Simulation summary

orthorhombic iodine by r2SCAN+rVV10 -> bulk modulus 14 GPa; vs measured: bulk modulus 8.1 GPa (give or take 0.5, by x-ray diffraction under compression, on a single crystal)
MgCd3Te4 [P-43m], Bi on Te's site by r2SCAN+rVV10, against HSE06's band edges -> defect's acceptor level, above the valence-band top 0.89 eV, defect's deepest level, from the nearer band edge 0.89 eV, peak of the defect's emission 0.80 eV, defect's classical barrier to capture 0.54 eV
orthorhombic germanium selenide by r2SCAN+D4 -> energy of formation -0.2 eV/atom; vs measured: formation enthalpy -50.3 kJ/mol (298.15 K, fluorine combustion calorimetry)
ordered Ge₀.₁₂₅Si₀.₈₇₅ [P4̄3m, no. 215], interstitial rhodium atom by r2SCAN, against HSE06's band edges -> defect's donor level, below the conduction-band bottom 0.70 eV, defect's acceptor level, above the valence-band top 0.53 eV, defect's deepest level, from the nearer band edge 0.43 eV
rocksalt gallium nitride [Fm3̄m, no. 225] by r2SCAN+rVV10 -> volume 9 Å³/atom; vs measured: GaN (P63mc): volume 11.52 Å³/atom (diffraction)
barium tantalum oxide Ba₂Ta₁₅O₃₂ [R3̄, no. 148] by a learned potential, on slabs that it relaxed and DFT didn't -> mean surface energy of the equilibrium shape, from slabs that a learned potential relaxed and DFT didn't 1.50 J/m², share of the equilibrium shape on its main form of face, from slabs that a learned potential relaxed and DFT didn't 27 %, flatness of the equilibrium shape, from slabs that a learned potential relaxed and DFT didn't 1.49, elongation of the equilibrium shape, from slabs that a learned potential relaxed and DFT didn't 1, sphericity of the equilibrium shape, from slabs that a learned potential relaxed and DFT didn't 0.93
ordered MgSe₀.₂S₀.₈ [R3̄m, no. 166] by HSE -> calculated least direct gap 3.94 eV, calculated band gap with spin-orbit coupling 2.80 eV
Ni4TiGeO8 [Cm] by r2SCAN+U -> density 5.54 g/cm³, energy above competing phases 85 meV/atom